Simulation summary

formula; symmetry; case; lab value; method; remark; volume per atom [Å3/atom]
SnCoMnTi; F-43m; biaxial ε∥ = +1.5%, (001) plane; -; LDA; -; 13.3
Mg2BaAs2; Fddd; -; -; PBEsol; -; 27.0
white tin (Sn); -; biaxial ε∥ = +1.6%, (100) plane; unstrained Sn (I41/amd): volume = 27.05 Å³/atom (diffraction); r2SCAN; -; 27.9
Ga4BAs5; I-4m2; -; -; HSE06; -; 20.9
AlCu2Ni; P4/mmm; -; -; LDA; -; 11.2
MoCs2OF5; I4mm; -; -; r2SCAN; doubtful: two programs disagree under PBEsol; 21.1
ReSeTe; P3m1; -; -; rVV10; -; 23.2
InLu3C6N12; R3; -; -; r2SCAN; -; 14.9
NiBaO3; P63mc; [11-20] axis strained uniaxially by -1.5%; unstrained NiBaO3 (P63mc): volume = 13.20 Å³/atom (diffraction); r2SCAN; doubtful; 13.1
Y2C3N6; C2/m; -2.4% biaxial strain in the (001) plane; -; r2SCAN; -; 12.3
ordered Cs0.5Rb0.5F; P4/mmm; -; -; r2SCAN; -; 21.8
Sr2CsSbO; P4/mmm; -; -; HSE06; -; 30.5
VTeCl; C2/m; -; -; r2SCAN+D3(BJ); -; 21.9
Al3PAsSb; Cm; -; -; PET-OMat-S+D3(BJ) (machine-learned potential); -; 23.9
Ag3Pt; Pm-3m; biaxial ε∥ = +1%, (111) plane; -; PBEsol; -; 16.3
Ta2CdO6; Imm2; -; -; GAM; -; 13.3
Cd2SiS4; I-42m; [100] axis strained uniaxially by +2%; -; r2SCAN; -; 24.9
ZnPS3; R-3; -; -; vdW-DF2; -; 22.0
Ga2MgS3Se; P1; -; -; SevenNet-l3i5 (machine-learned potential); -; 23.7
Si2GeC; C2/m; -; -; HSE06; -; 15.3
Pd3Si; C2/m; -; -; r2SCAN; -; 14.5
vacancy-ordered double perovskite Cs2TeBr6; Fm-3m; -; volume = 35.71 Å³/atom (diffraction); PBEsol; -; 35.7
ordered Cd0.25Hg0.75Te; Amm2; -; -; r2SCAN; -; 35.5
Pt3Ba2; R-3m; -; -; MACE-MPA-0 (machine-learned potential); -; 29.1